| crystal | symmetry | case | method | remark | calculated band gap [eV] | experiment |
|---|---|---|---|---|---|---|
| BaBrI | F-43m | at the lattice parameters of BaClI | HSE06@PBE | - | 5.06 | unstrained BaBrI (Pnma): optical gap = 5.35 eV (exciton peak in VUV luminescence excitation spectrum) |
| MgZnSnO4 | Imma | P = 1.5 GPa | HSE06@PBE | - | 3.38 | - |
| ZrGe3O8 | Pm | - | hybrid DFT (HSE06) | - | 4.84 | - |
| RbSbF6 | R-3 | - | DFT (LDA) | - | 4.60 | - |
| TaSi3C2Ge2 | Cm | - | DFT-PBEsol | - | 0.00 | - |
| Al4PSb3 | Pmm2 | - | PBE0 | - | 2.02 | - |
| Zr2Br3Cl5 | P1 | +2% biaxial strain in the (001) plane, other dimensions held | hybrid DFT (HSE06) | - | 4.28 | - |
| spinel MnIn2O4 | - | - | hybrid DFT (HSE06) | - | 2.15 | - |
| FeNbSe4 | Cm | biaxial ε∥ = -1%, (100) plane | DFT (LDA) | - | 0.00 | - |
| Ge2C | P3m1 | at 6 GPa | DFT-PBEsol | - | 0.00 | - |
| TiTaNbC3 | I4mm | uniaxial strain ε = +0.5% along [110] | r2SCAN+rVV10 | - | 0.00 | - |
| B2NP | R3m | biaxial ε∥ = +2%, (0001) plane | DFT (r2SCAN) | - | 0.83 | - |
| rock salt lead(II) selenide | - | - | WC | doubtful: the gap is so narrow that the bands may be crossed or inverted | 0.10 | band gap = 0.26 eV (halite, 298 K) |
| zinc germanium dinitride (ZnGeN2) | R3m | uniaxial strain ε = +1% along [0001] | DFT (LDA) | - | 0.00 | unstrained ZnGeN2 (Pna21): band gap = 3.2 eV |
| titania (TiO2) | P4_2/nmc | - | DFT (LDA) | - | 2.40 | TiO2 (phase not stated): band gap = 3.05 eV (at T above 800 K) |
| aluminium arsenide (AlAs) | - | biaxial ε∥ = -3%, (001) plane | DFT (r2SCAN) | - | 1.54 | unstrained AlAs (F-43m): band gap = 2.16 eV (298 K) |
| Pd3Cu | Cmmm | at the lattice parameters of Ni3Cu | WC | - | 0.00 | - |
| lanthanum copper oxyselenide (LaCuOSe) | P4/nmm | - | HSE03 | - | 2.49 | band gap = 2.8 eV (direct) |
| Ta2NbSe2Te4 | Cm | -0.75% uniaxial strain along [001] | DFT (LDA) | - | 0.00 | - |
| SiC3 | Pmm2 | - | DFT (LDA) | - | 0.89 | - |
| RuRh2Co2 | I4/mmm | - | r2SCAN+rVV10 | - | 0.00 | - |
| ordered Cd0.5Zn0.5Te | P-4m2 | - | HSE06@PBE | - | 1.49 | - |
| BaHfO2S | P4/mmm | P = 3 GPa | GW (G0W0@PBEsol) | - | 3.29 | - |
| KLaZr2O6 | Amm2 | - | DFT-PBE | - | 3.29 | - |
| rhombohedral BaTiO3 | R3m | - | PBE+U | - | 2.46 | BaTiO3 (tetragonal, P4mm): band gap = 3.3 eV |
| VTaN2 | P-3m1 | - | DFT (LDA) | - | 0.00 | - |
| Ti3AlN | Pm-3m | - | PBE0 | - | 0.00 | - |
| delafossite CuRhO2 | - | biaxial ε∥ = -1.5%, (0001) plane | DFT-PBEsol | - | 0.66 | unstrained CuRhO2 (3-layer polytype, R-3m): band gap = 1.9 eV (powder, absorption edge in diffuse reflectance) |
| wurtzite boron nitride | - | biaxial ε∥ = -0.8%, (11-20) plane | GW (G0W0@PBE) | - | 6.68 | unstrained BN (hexagonal, P63/mmc): band gap = 5.9 eV |
| NaLi2H3 | P-3m1 | - | hybrid DFT (HSE06) | - | 4.88 | - |
| Cd5HgS6 | P3m1 | +1.12% shear strain between [0001] and [11-20] | HSE06@PBE | - | 1.55 | - |
| Rb2AgSbCl6 | Fm-3m | - | PBE0@PBE | - | 2.93 | - |